DFT results

In experiments on SnPt3 (Pm-3m) at ambient pressure, the volume is 16.00 Å³/atom (diffraction). Calculations on Cu3Au-type SnPt<sub>3</sub> (external pressure of 2.5 GPa) with GGA-PBE yield a mean atomic volume of 16.7 Å³ per atom.